As measured, V (Im-3m) has a work function of 4.3 eV. Calculations on V (001) (Pm$\bar{3}$n, no. 223) (8.9 Å thick layer) with r²SCAN+D3(BJ)-ATM yield a work function of 4.33 eV.

With r²SCAN, we obtain for a (001)-oriented film of calcium ruthenium oxide (CaRuO$_{3}$) (thickness ≈ 8 Å, Se substituted for the outermost O) (remark: doubtful) a work function of 4.70 eV.

With LDA, we obtain for a (110) slab of lead sulfide (Pb$_{6}$S$_{5}$) (C2/m, no. 12) (5.9 Å thick layer) a work function of 3.47 eV.

Calculations on intermetallic Mo$_{3}$IrPt$_{2}$ (100) (P2/m, no. 10) (14.6 Å thick layer) with r²SCAN yield a work function of 5.07 eV.

With r²SCAN+SOC, we obtain for a 2D sheet of NbW$_{2}$S$_{5}$Te (remark: doubtful) a work function of 5.29 eV.

With HSE, we obtain for intermetallic Ta$_{4}$WRu (110) (P4/mmm, no. 123) (6.8 Å thick layer) a work function of 4.72 eV.

With r²SCAN+SOC, we obtain for intermetallic CaYPt$_{2}$ (110) (Fm$\bar{3}$m, no. 225) (9.7 Å thick layer) a work function of 3.12 eV.

With HSE, we obtain for intermetallic Cu$_{2}$Zn$_{3}$ (100) (Fdd2, no. 43) (8.7 Å thick layer) a work function of 4.54 eV.